At the DFT (PBEsol) level, LiBiTeO6 [Imma] shows a calculated direct band gap of 0.397 eV. At the DFT (PBE) level, YInGa₂O₆ [R3, No. 146] ((101̄0) in-plane biaxial strain of +3%) shows a calculated energy band gap of 1.91 eV. Measurements on unstrained MgO (cubic, Fm-3m) find a static permittivity of 9.65 (298 K). At the DFT (LDA) level, periclase (MgO) (-0.8% [111] uniaxial strain) shows a static relative permittivity of 9.2. At the DFT (PBE) level, Zr₂VCo₃Si₃ [Amm2, No. 38] shows a ΔHf of -0.72 eV atom⁻¹. In the lab, unstrained BaMn2Bi2 (ThCr2Si2-type, I4/mmm) shows an ordered moment of 3.83 μB (single crystal, for Mn, 4 K, single-crystal neutron diffraction). At the DFT (r2SCAN) level, BaMn₂Bi₂ [I4/mmm, No. 139] ((100) in-plane biaxial strain of +2.4%) shows a largest local spin magnetic moment μ_spin of 4.146 Bohr magnetons. At the DFT (PBEsol) level, CoPdSi2 [P21] (+3% uniaxial strain along [010]) shows an a of 4.548 Å, a cell length b of 4.750 Å, a lattice parameter c of 4.547 Å, a calculated density of 7.493 g/cc, a mean nearest-neighbour distance of 2.379 Å and a minimum distance from Si to its nearest neighbors of 2.357 Å. At the PET-OMat-S (machine-learned potential) level, TiNbAl6 [Cmmm] (-1.5% uniaxial strain along [100]) shows a volume of 15.8 Å³/atom. At the PET-OMAD-S+D3(BJ) (machine-learned potential) level, Li2SbBiO6 [R3] shows a volume of 11.4 Å³/atom.